Calculated properties

Nb5Si3 [I4/mcm] | GGA-PBE | ΔHf -0.7 eV per atom [experiment: formation enthalpy = -0.5858 eV/atom]
CdI2-type TiCl2 [P-3m1] | revPBE+D3 | ΔHf -1.5 eV per atom [experiment: formation enthalpy = -123 kcal/mol (298 K)]
AlB2-type TbB2 | GGA-PBEsol | ΔHf -0.6 eV per atom
InAgCs2Cl6 double perovskite | GGA-PBE | ΔHf -1.4 eV per atom
Fe2P-type Pt2Ge | rVV10 | ΔHf -0.3 eV per atom
orthorhombic CrB | r²SCAN | ΔHf -0.4 eV per atom [experiment: formation enthalpy = -78.9 kJ/mol (orthorhombic, 298 K)]
D024 Pd3Ti | r²SCANh | ΔHf -0.7 eV per atom [experiment: formation enthalpy = -260 kJ/mol, or -0.674 eV per atom]
WMnO4 [P2/c] | PBE0 | ΔHf -2.2 eV per atom [experiment: formation enthalpy = -1305 kJ/mol (monoclinic, 298 K)]